First-principles data

MgTaAu2 [P4/mmm] by DFT (LDA) → DOS within ~0.2 eV of EF 0.590 states/eV per atom, average electron speed at the Fermi level 6.377 10⁵ m/s
tetragonal Mo3Nb5 [P4/mmm, no. 123] by HSEsol+SOC → DOS within ~0.2 eV of EF 0.625 states/eV per atom
tetragonal BiZnHf [I4/mmm, no. 139] by HISS+SOC → DOS within ~0.2 eV of EF 0.359 states/eV per atom
Ru2Si [Fm-3m] by LAK → DOS within ~0.2 eV of EF 1.075 states/eV per atom, average electron speed at the Fermi level 4.867 10⁵ m/s
alpha-Ta, -1% biaxial strain parallel to (111) by DFT (r2SCAN) → DOS within ~0.2 eV of EF 1.278 states/eV per atom, average electron speed at the Fermi level 6.139 10⁵ m/s, direction-averaged Drude plasma frequency 8.923 eV, basal-plane Drude plasma energy ħω_p 8.930 eV, c-axis unscreened plasma energy 8.909 eV, direction-averaged ρλ 4.295 10⁻¹⁶ Ω m² [experiment: unstrained Ta (Im-3m): plasma energy 7.2 eV (295 K, Drude fit), plasma energy 6.2 eV]
δ-SnAu by hybrid DFT (HSE06) → DOS within ~0.2 eV of EF 0.294 states/eV per atom, average electron speed at the Fermi level 13.08 10⁵ m/s
trigonal Al2Ga3Lu [P-3m1, no. 164] by MS2 → DOS within ~0.2 eV of EF 0.209 states/eV per atom
rock-salt ZrN [Fm-3m, no. 225] by TPSS → DOS within ~0.2 eV of EF 0.332 states/eV per atom, average electron speed at the Fermi level 10.20 10⁵ m/s
RuAl [Amm2] by DFT (r2SCAN) → DOS within ~0.2 eV of EF 0.681 states/eV per atom
LaCuAlSi2 [I4mm] by BLYP → DOS within ~0.2 eV of EF 0.295 states/eV per atom
orthorhombic V4GeSn3 [Amm2, no. 38] by HLE17 → DOS within ~0.2 eV of EF 1.296 states/eV per atom
hexagonal GaCuMg [P-62m, no. 189] by r2SCAN+SOC → DOS within ~0.2 eV of EF 0.300 states/eV per atom